First-principles data

Formula; Space group; Case; Functional; Remark; Result; observed
Sr3CaO4; Pm-3m; neutral oxygen monovacancy (next to 2 Ca and 4 Sr), calculated in a cell of 32 atoms; PBEsol; -; "calculated widest gap in the density of states around E_F 2.460 eV; calculated energy gap between occupied and unoccupied states 0.141 eV"; -
Sr2CrNbO6; C2/m; -; DD-RSH-CAM; not the ground state; "calculated widest gap in the density of states around E_F 4.906 eV; calculated energy gap between occupied and unoccupied states 4.906 eV; max. atomic spin moment m_s 2.628 μB"; Sr2CrNbO6 (Fm-3m): band gap = 2.36 eV (diffuse reflectance)
Zn3Ga2Se6; R3; substitutional arsenic on the selenium site (site 1 of 4), sublattice concentration 1/18; HSE06; -; "calculated widest gap in the density of states around E_F 1.920 eV; calculated energy gap between occupied and unoccupied states 0.000 eV"; -
CaBiO3; C2/c; neutral oxygen monovacancy (site 2 of 3), calculated in a cell of 40 atoms; N12-SX; -; "calculated widest gap in the density of states around E_F 1.715 eV; calculated energy gap between occupied and unoccupied states 1.715 eV"; -
Fr2LiYAt6; Fm-3m; -; r2SCAN; -; "calculated widest gap in the density of states around E_F 3.058 eV; calculated energy gap between occupied and unoccupied states 3.058 eV"; -
Ga2Te2BrI; Cm; -; LDA; -; "calculated widest gap in the density of states around E_F 0.833 eV; calculated energy gap between occupied and unoccupied states 0.833 eV"; -
Mg2Ge3O8; P6_3mc; -; B1WC; -; "calculated widest gap in the density of states around E_F 4.497 eV; calculated energy gap between occupied and unoccupied states 4.497 eV"; -
TiPtS4; P-3m1; neutral S-on-Pt antisite, 36-atom cell; HSE12s; -; "calculated widest gap in the density of states around E_F 0.334 eV; calculated energy gap between occupied and unoccupied states 0.334 eV"; -
Y2ScGaN4; C2/m; -; PBEsol; -; "calculated widest gap in the density of states around E_F 0.490 eV; calculated energy gap between occupied and unoccupied states 0.490 eV"; -
La2YScO6; Pm; substitutional barium on the lanthanum site (site 2 of 2), sublattice concentration 1/8; MS1; -; "calculated widest gap in the density of states around E_F 4.077 eV; calculated energy gap between occupied and unoccupied states 0.000 eV"; -
Rb2NaZrOF5; I4mm; neutral sodium antisite on the rubidium site, calculated in a cell of 30 atoms; AM05; -; "calculated widest gap in the density of states around E_F 5.037 eV; calculated energy gap between occupied and unoccupied states 5.037 eV"; -
K2RuF2Cl4; C2/m; neutral ruthenium self-interstitial, calculated in a cell of 36 atoms; HSE06; -; "calculated widest gap in the density of states around E_F 0.941 eV; calculated energy gap between occupied and unoccupied states 0.027 eV; net spin magnetization integrated over the cell 10 μB; max. atomic spin moment m_s 1.915 μB"; -
LiSc2RuO6; P2_1/c; substitutional calcium on the scandium site, sublattice concentration 1/8; r2SCAN+D3(BJ); not the ground state; "calculated widest gap in the density of states around E_F 0.611 eV; calculated energy gap between occupied and unoccupied states 0.000 eV"; -
chalcopyrite CdSiAs2; I-42d; substitutional iridium on the silicon site, sublattice concentration 1/8; LDA; -; "calculated widest gap in the density of states around E_F 0.230 eV; calculated energy gap between occupied and unoccupied states 0.000 eV"; undoped CdSiAs2 (chalcopyrite, I-42d): band gap = 1.55 eV (298 K, direct)
WO3; P6_3cm; -; TPSS; -; "calculated widest gap in the density of states around E_F 1.992 eV; calculated energy gap between occupied and unoccupied states 1.992 eV"; WO3 (phase not stated): band gap = 2.8 eV (orthorhombic)
α-Si3N4; -; substitutional selenium on the silicon site (site 1 of 2), sublattice concentration 1/12; GFN1-xTB (tight binding); -; "calculated widest gap in the density of states around E_F 1.877 eV; calculated energy gap between occupied and unoccupied states 1.877 eV"; undoped Si3N4 (P31c): optical gap = 5.6 eV (powder, diffuse reflectance edge)
BaZrGeO5; C2/c; neutral interstitial hydrogen atom, calculated in a cell of 32 atoms; HSE06; -; "calculated widest gap in the density of states around E_F 5.263 eV; calculated energy gap between occupied and unoccupied states 0.000 eV"; -
Ni2SiO4; Fd-3m; -; SCAN+rVV10; -; "calculated widest gap in the density of states around E_F 2.491 eV; calculated energy gap between occupied and unoccupied states 2.491 eV"; -
Ba3CaSe4; Cmmm; substitutional antimony on the selenium site (next to 5 Ba and 1 Ca), sublattice concentration 1/16; PBEsol; -; "calculated widest gap in the density of states around E_F 0.900 eV; calculated energy gap between occupied and unoccupied states 0.000 eV"; -
Ge7SSe3Te3; Cm; -; HSE06; -; "calculated widest gap in the density of states around E_F 0.790 eV; calculated energy gap between occupied and unoccupied states 0.790 eV"; -
M-type GdTaO4; C2/c; substitutional tin on the tantalum site, sublattice concentration 1/4; HSE06; -; "calculated widest gap in the density of states around E_F 4.843 eV; calculated energy gap between occupied and unoccupied states 0.131 eV; net spin magnetization integrated over the cell 27 μB; max. atomic spin moment m_s 6.938 μB"; -
YScGa2N4; P2/m; neutral nitrogen antisite on the scandium site, calculated in a cell of 32 atoms; HSE06; -; "calculated widest gap in the density of states around E_F 2.613 eV; calculated energy gap between occupied and unoccupied states 2.613 eV"; -
VPO4F; C2/c; -; HSE06; doubtful; calculated widest gap in the density of states around E_F 2.834 eV; -
Cs2PdH2; Pnnm; substitutional gold on the palladium site, sublattice concentration 1/6; HSE06; doubtful: the moment doesn't fit the electron count, so bands are partly filled on this k-mesh; "calculated widest gap in the density of states around E_F 2.020 eV; calculated energy gap between occupied and unoccupied states 0.000 eV; net spin magnetization integrated over the cell 0.500 μB; max. atomic spin moment m_s 0.018 μB"; -